Calculated properties

Task: estimate the PET-OMAD-S (machine-learned potential) result for trigonal Te (P3121) (-1.5% biaxial strain in the (10-10) plane).
Answer: volume 31 Å³/atom
In experiments on unstrained Te (P3121), the volume is 34.00 Å³/atom (diffraction).